Computed values

According to r2SCAN+SOC, AsTe2 in P-3m1, no. 164 has a calculated band gap of 0.00 eV. At the DFT (r2SCAN) level, CMgMoNi2 in P4/mmm, no. 123 shows a transverse elastic wave velocity in the polycrystal of 3.631 km s⁻¹ and a Θ_D (elastic) of 524.0 K. At the optB86b-vdW level, CdMg2Zr2 in I4/mmm, no. 139 shows an average DOS within approximately ±0.2 eV of the Fermi level of 0.923 states/eV per atom. According to DFT (r2SCAN), CoNiPt2 in P2/m, no. 10 ((001) in-plane biaxial strain of -1.2%) has a softest optical mode frequency at q = 0 (negative if unstable) of 76.93 cm⁻¹. At the DFT (PBEsol) level, CGeTi2 MAX phase in P63/mmc, no. 194 ((10-10) in-plane biaxial strain of +1.5%) shows a mean atomic volume of 13.3 Å3/atom. According to hybrid DFT (HSE06), ILaN2Th in P21/m, no. 11 (2 GPa) (remark: without LO-TO splitting) has a highest phonon wavenumber at q = 0 (without LO–TO splitting) of 623 cm⁻¹. At the rVV10 level, AsFS5 in P1, no. 1 shows a bulk modulus B of 18 GPa. According to HISS+SOC, AsAuBa2 in Fm-3m, no. 225 (in the Ba2AuSb lattice) (remark: without LO-TO splitting) has a highest phonon wavenumber at q = 0 (without LO–TO splitting) of 80 cm⁻¹. According to BEEF-vdW, strontium yttrium niobate in C2/m, no. 12 (remark: doubtful) has a direction-averaged hole mass m_h (harmonic mean) of 2.564 m₀. At the DFT (PBEsol) level, ordered BaCdZn0.5Hg0.5Cu2 in C222, no. 21 shows a longitudinal wave velocity of the polycrystalline aggregate of 3.167 km s⁻¹, a transverse elastic wave velocity in the polycrystal of 1.473 km s⁻¹ and a Θ_D (elastic) of 177.5 K. According to DFT-LDA, Ga3Ru2Y in P6/mmm, no. 191 has a ΔE_f of -0.46 eV per atom. At the MACE-MPA-0+D3(BJ) (machine-learned potential) level, hafnon (hafnium(IV) silicate) ((001) in-plane biaxial strain of +3%) shows a mean atomic volume of 11.3 Å3/atom. Experiment gives unstrained HfSiO4 (I41/amd) a volume of 10.73 Å³/atom (diffraction).